Task: estimate the PBE result for a (010)-oriented surface of orthorhombic NbW [Cmmm] (slab thickness = 6.8 Å) (remark: doubtful).
Answer: average DOS within approximately ±0.2 eV of the Fermi level 0.950 states/eV per atom

Task: estimate the HSE06@PBE result for N incorporated on the O sublattice (site 4 of 4) in orthorhombic HfO8Si2Sn [Cmm2] (substituted fraction x = 1/16).
Answer: theoretical largest energy gap near the Fermi level 3.059 eV, theoretical HOMO-LUMO energy gap ΔEHL 3.059 eV, cell spin magnetic moment 1 μ_B and largest atomic spin magnetic moment 0.292 μ_B

Q: What does PBE give for Au incorporated on the Pt sublattice in orthorhombic IrPt [Pmmn] (substituted fraction x = 1/16) (remark: doubtful: it includes the strain energy of another functional's geometry)?
A: The ΔE_sub is 0.85 eV.

Task: estimate the WC result for a (10-10)-oriented surface of trigonal AlGa2N3 [P-3m1] (slab thickness = 10.3 Å).
Answer: work function φ 5.36 eV

Task: estimate the PET-OMat-S (machine-learned potential) result for a (110)-oriented surface of orthorhombic CoNiSi2 [Pmm2] (slab thickness = 8.7 Å).
Answer: surface energy σ 1.16 J/m²

Task: estimate the PBE result for monoclinic ordered Ga0.75Al0.25N [Pm].
Answer: cell length a 5.194 Å, b-axis length 3.195 Å, lattice parameter c 5.532 Å and conventional unit cell angle β 90.04 °

Task: estimate the rev-vdW-DF2 result for a sheet of NiIBr [R3m] (4 layers).
Answer: theoretical band gap Eg 0.00 eV

Task: estimate the PBEsol result for Ge substituting for Ga (site 4 of 4) in a sheet of Ga4Se3S (1 in 16).
Answer: cell length a 3.728 Å, b-axis length 6.459 Å, vertical height h between the lowest and highest atoms 4.871 Å, avg. dopant–NN distance (4 neighbors) 2.523 Å and areal strain based on area per atom 0.879 %

In experiments on Si (Fd-3m), the volume is 20.02 Å³/atom (298 K, diffraction).
Task: estimate the PBE result for Si.
Answer: volume per atom 20.4 Å³ per atom

Task: estimate the rev-vdW-DF2 result for trigonal C3Hf3N3TiZr2 [P31m] (remark: doubtful: it includes the strain energy of another functional's geometry).
Answer: ΔE_mix vs. P3m1 HfZrCN and P3m1 HfTiCN 12.39 meV/atom

Q: What does r²SCAN give for a (010)-oriented surface of orthorhombic BaI2 (slab thickness = 8.2 Å)?
A: The conduction band minimum below the vacuum level is 2.80 eV.

Task: estimate the PET-OMat-S (machine-learned potential) result for a neutral Bi monovacancy in tetragonal Bi2O2Te [I4/mmm] (supercell size: 25 atoms, reference: pure elements).
Answer: energy of formation 2.49 eV

Q: What does PET-OMat-S (machine-learned potential) give for a (11-20)-oriented surface of trigonal NiPdSeTe [P3m1] (slab thickness = 4.0 Å)?
A: The surface energy σ is 0.29 J/m².

Task: estimate the non-SCC DFTB (tight binding) result for orthorhombic CSi2 [C2221].
Answer: volume per atom 14.6 Å³ per atom

Q: What does r²SCAN give for the (010) surface of Ge2BiSbTe5 [Cm] (9.1 Å film)?
A: The work function φ is 4.63 eV.

Task: estimate the PBE+D3(BJ) result for a 2D slab of monoclinic HfPtSe4 [C2/m] (2 monolayers).
Answer: cleaving energy 0.43 J/m²

Q: What does LDA (VWN) give for a sheet of SiS2 [P42/nmc] (4 layers)?
A: The theoretical min. direct gap is 1.832 eV.

Experiment gives S2Sn (P-3m1) an electron affinity of 4.16 eV (single crystal, 300 K, slight surface contamination, possible band bending, XPS and IPES).
Q: What does PBE+D3 give for a 2D slab of 4H-S2Sn [P63mc] (number of layers: 1)?
A: The conduction band minimum below the vacuum level is 5.59 eV.

Measurements on bulk ZrTiO4 (alloy, Pbcn) find a band gap of 3.65 eV (diffuse reflectance at room temperature).
Q: What does PBE give for the (010) surface of ZrTiO4 [P21212] (10.3 Å film)?
A: The theoretical band gap Eg is 2.90 eV.

Task: estimate the PBE result for a (100)-oriented surface of tetragonal LaNbO8Si2 [I-4m2] (slab thickness = 6.9 Å).
Answer: ionization potential 7.17 eV

Q: What does LDA give for the (010) surface of Si2N2O [Cmc21] (11.0 Å film)?
A: The conduction band minimum below the vacuum level is 3.61 eV.

Q: What does r²SCAN+rVV10 give for a (100)-oriented surface of monoclinic MoNiRu [C2/m] (slab thickness = 9.3 Å) (remark: doubtful: it includes the strain energy of another functional's geometry)?
A: The surface energy σ is 2.85 J/m².

Task: estimate the LAK result for a (11-20)-oriented surface of rhombohedral ScSe2Tl [R-3m] (slab thickness = 3.9 Å).
Answer: ionization potential 5.82 eV

Task: estimate the PBE result for a neutral Sc monovacancy (site 4 of 4) in monoclinic Ge6Sc5Ta5 [Pm] (32-atom supercell).
Answer: average DOS within approximately ±0.4 eV of the Fermi level 0.615 states/eV per atom